First-principles data

compound	symmetry	case	theory	remark	result	experimental value
Ca2HgO3	#166	-	HSE06+BSE	-	E_B of the lowest-lying direct exciton 1.146 eV; lowest optically allowed excitonic transition energy 3.196 eV; refractive index at 589 nm including excitonic effects 2.122	-
La2Ag5PtAl4	Cmmm	-	PBEsol	-	V/N 19.4 A^3/atom	-
Hf2ZrS6	#8	-1% axial strain in the [100] direction	HSE06	-	computed band gap 1.83 eV	-
Sc3PdGa3Ge2	#189	-	BEEF-vdW	-	E_f -0.67 eV per atom	-
BeZnSn2As4	#82	-	MACE-MPA-0 (machine-learned potential)	-	C44 38.40 GPa; Poisson's ratio (Voigt–Reuss–Hill average) 0.301; v_L (polycrystal) 4.414 km s⁻¹; shear sound speed (polycrystalline) 2.355 km s⁻¹; Debye temperature derived from elastic moduli 269.9 K	-
Zr2RuRh	Fm-3m	-	SCAN	-	V/N 17.3 A^3/atom	-
ordered Sn1.5Si1.5Pb	#38	at 3 GPa	LDA	-	density of states within about 0.2 eV of the Fermi energy 0.126 states/eV per atom	-
Hg3S2Se	#157	-	HSE06	-	computed direct gap E_g,dir 0.233 eV	-
ordered Ga1.5In0.5S3	#146	-	r2SCAN+D3(BJ)	doubtful: it includes the strain energy of another functional's geometry	E_f -0.75 eV per atom	-
PbBi2SnO6	#146	-	HSE06	-	E_f -1.16 eV per atom	-
Cs2SrZnBi2	#115	-	PBEsol	-	G_VRH 6.78 GPa; polycrystalline Young's modulus (Hill) 17.93 GPa; C11 29.04 GPa; C12 14.53 GPa; C13 10.60 GPa	-
L12 VPt3	-	-	rSCAN	-	magnetic moment 0.33 μ_B/atom	saturation moment per atom 0.0253 μB (Cu3Au type, atomically ordered)
MnTiF6	#2	-	DD-r2SCANH	-	computed band gap 5.35 eV	-
ordered In0.2Ga0.4Al0.4N	#8	-	r2SCAN0	-	computed band gap 3.82 eV	-
Mn2CoGa	#216	under biaxial strain of +2.4% in the (111) plane	LAK	-	magnetic moment 2.03 μ_B/atom	unstrained Mn2CoGa (F-43m): saturation moment per atom 0.5125 μB (polycrystal, 5 K, SQUID VSM magnetisation)
α-HgS	-	sheared by +1.5% between the [0001] and [1-100] axes	SevenNet-l3i5+D3(BJ) (machine-learned potential)	without LO-TO splitting	highest-frequency Γ mode without LO–TO splitting 327 cm^-1	unstrained HgS (cinnabar, P3121): highest zone-centre phonon 347.6 cm⁻¹ (powder, Raman spectroscopy)